orthorhombic Ag₄Cd₃Sn (#51), (100) surface | r2SCAN | surface energy per unit area: 0.66 J m-2
trigonal Bi₂Sr₂Te₅ (#164) | r2SCAN | electron density-of-states effective mass: 0.26 m_0 | m*_DOS,h: 0.65 m_0 | average hole effective mass (r2SCAN): 0.57 m_0 | minimum energy separation to the next conduction band for states near the CBM: 0.25 eV | m*_e along the lightest axis: 0.22 m_0 | largest principal value of the conduction-band effective mass tensor: 0.62 m_0
InSbSe (C2/m) | HSE06 | theoretical minimum vertical gap between the valence and conduction bands: 1.62 eV | theoretical E_g^SOC: 1.37 eV
Sm2InTe (Cmcm) | r2SCAN+rVV10 | volumetric mass density: 7.52 g/cm3 | E_hull (compound itself excluded from the hull): -23 meV atom⁻¹ | electronic DOS g(E_F): 0.48 per eV per atom
stannite Cu2CdGeSe4 (I-42m), (001) surface | the study of adsorption in HSE06+D4 (starting from r2SCAN's structures) | CO adsorption energy (HSE06+D4): -0.54 eV
orthorhombic ordered Mg₀.₈Cd₀.₂Se (#36) | r2SCAN | net magnetic moment μ: 0.00 Bohr magnetons per atom
Sr5Ge2N6 (C2/c) | r2SCAN+rVV10 | ΔE_f: -0.87 eV/atom
orthorhombic Cd₂MgMnTe₄ (#25) | r2SCAN | shear modulus: 14 GPa | E: 37 GPa
hexagonal AlCaNi₃Zn (#189), temperature: 800 | PET-MAD, by classical dynamics at 300 K | coefficient of linear thermal expansion (CLTE) at 300 K from MD simulations using a universal machine-learning potential: 14.5 10⁻⁶/K
tetragonal Bi₂INdO₄ (#123) | HSE06 (remark: 4f levels left out) | theoretical minimum vertical gap between the valence and conduction bands: 2.50 eV
triclinic AlBi₇O₄₄Ti₁₆ (#1) | r2SCANh | net magnetic moment μ: 0.00 Bohr magnetons per atom
pyrophanite (MnTiO3) (R-3) | r2SCAN+U (remark: without LO-TO splitting) | maximum zone-center phonon frequency (no LO-TO splitting): 676 cm⁻¹ [measured: highest zone-centre phonon 684 cm⁻¹ (ilmenite, ceramic, 300 K, Raman spectroscopy)]
monoclinic AlC₄N₂H₄Br₃ (#15) | r2SCAN+D4 | volumetric mass density: 2.68 g/cm3 | E_hull (compound itself excluded from the hull): 201 meV atom⁻¹
Ti3C2Sb (P63/mmc), (0001) surface | PBEsol | WF: 5.09 eV
half-Heusler MgNiSb (#216) | r2SCAN+rVV10 | ΔE_f: -0.43 eV/atom
tetragonal As₂KPZn₄ (#123) | HSE06 | theoretical electronic band gap: 0.69 eV
tetragonal MgN₄Zr₃ (#139), dilute limit of Cd doping | r2SCAN | ΔH_sol(Cd on Mg site): 1.84 eV | enthalpy of solution of Cd substituting for Mg at the solubility limit: 1.84 eV | relaxation volume of Cd on the Mg site: 5.0 Å³
orthorhombic Al₂O₅Sn (#63), Ni dopant on a Sn site (Ni_{Sn}) | r2SCAN, against HSE06's band edges | donor level below the CBM: 3.68 eV | acceptor ionization energy: 1.86 eV | ionisation energy of the defect's deepest level with respect to the closer band edge: 1.86 eV
BaAl4Se7 (Pmn21) | r2SCAN | volumetric mass density: 4.14 g/cm3 | E_hull (compound itself excluded from the hull): 16 meV atom⁻¹ | cohesive energy of the solid: 4.14 eV/atom
ilmenite-type CuVO3 (R-3) | a learned potential, on slabs that it relaxed and DFT didn't | weighted surface energy ⟨γ⟩ from the Wulff construction (slabs optimised with an ML potential, not with DFT): 0.72 J m-2 | surface area share of the dominant form in the equilibrium morphology (slabs relaxed by ML potential, not DFT): 58 % | flatness of the Wulff construction from slabs optimized with a machine-learned interatomic potential and not with DFT: 1.447 | elongation of the equilibrium crystal shape from slabs relaxed with a machine-learned potential rather than DFT: 1 | ECS sphericity from MLFF-relaxed slabs without DFT relaxation: 0.91
MgAs4 (P41212), (101) surface | r2SCAN+rVV10 | surface energy per unit area: 0.85 J m-2
hexagonal Pt₃Tm₅ (#193) | r2SCAN | V/N: 22.5 Å³/atom
monoclinic Cd₃₁O₁₆ReTe₁₆ (#5) | r2SCAN | net magnetic moment μ: 0.00 Bohr magnetons per atom
Y2Zr2N3 (R-3m) | r2SCAN | net magnetic moment μ: 0.00 Bohr magnetons per atom
tetragonal BeCdSb₄Si₂ (#82) | HSE06 | theoretical electronic band gap: 1.02 eV
rhombohedral InNi₂O₆Sb (#146) | r2SCAN+U | stabilisation energy of spiral magnetic order with respect to the lowest-energy collinear order: 0.0 meV per magnetic atom | spin-spiral rotation angle per unit length: 0 ° per nm | deviation from collinearity of the nearest mutually rotated spins in the spin spiral: 0.00 ° | relative reduction in the energy cost of a spin twist due to competing magnetic couplings: 15 %
In5As3Se3 (Cm) | HSE06 | theoretical minimum vertical gap between the valence and conduction bands: 1.07 eV | volumetric mass density: 5.32 g/cm3 | E_hull (compound itself excluded from the hull): 6 meV atom⁻¹
monoclinic AsGa₃Se₂Te (#8) | r2SCAN+rVV10 | bulk modulus K: 47 GPa
rhombohedral C₄Ti₃W (#166) | r2SCAN | net magnetic moment μ: 0.00 Bohr magnetons per atom
YCoAl2 (Cmcm) | r2SCAN+rVV10 | bulk modulus K: 97 GPa
tetragonal C₄Sc₃ (#128), interstitial F atom (Fᵢ) | r2SCAN (remark: with one C atom pushed out of its site) | ΔV on adding one F atom: 8.3 Å³
Pb3SnTe4 (P4/mmm), (110) surface | r2SCAN+rVV10 (remark: about 1.0 eV more on a face of like energy) | electron affinity E_ea calculated with a semilocal XC functional: 3.67 eV | VBM depth below vacuum (semi-local functional): 4.18 eV